DFT results

Bi2O3 in Fd-3m, +1% biaxial strain in the (111) plane / rev-vdW-DF2 / volume: 18.0 Å³/atom; vs experimental value: unstrained Bi2O3 (P-421c): volume 16.88 Å³/atom (diffraction)
Sc3InS3Se3 in R3m / LDA / formation energy: -1.57 eV/atom